Computed values

When In2GaAlS6 (Cm) (+3% biaxial strain in the (010) plane, other dimensions held) is calculated with GGA-PBEsol, the me* is 0.52 m_e.
When cubic LiAg7 (Fm-3m) is calculated with GFN1-xTB (tight binding), the arithmetic mean of the Voigt and Reuss shear moduli is 21.85 GPa, the Young's modulus (Voigt–Reuss–Hill average) is 60.84 GPa, the elastic stiffness coefficient c11 is 112.8 GPa, the elastic stiffness coefficient c12 is 85.14 GPa, the elastic stiffness coefficient c44 is 29.72 GPa and the Poisson's ratio (Voigt–Reuss–Hill average) is 0.393.
We ran GFN1-xTB (tight binding) on trigonal W3TaS4Se4 (P3m1) ((0001) biaxial strain, ε = -0.8%) and found that its D(E) averaged from about 0.4 eV below to about 0.4 eV above EF is 0.292 states/eV per atom, its elastic strain energy is 1.511 meV atom⁻¹ and its average in-plane stress (σxx + σyy)/2 (tensile > 0) is -1.682 GPa.
We ran HSE06@PBE on hexagonal BN (P-6m2) (+0.5% uniaxial deformation along [11-20]) and found that its theoretical smallest valence-to-conduction band gap at the same k-point is 5.814 eV. Experiment gives BN (hexagonal (layered), P63/mmc) a smallest direct gap of 6.42 eV (film, 300 K, photocurrent excitation spectroscopy).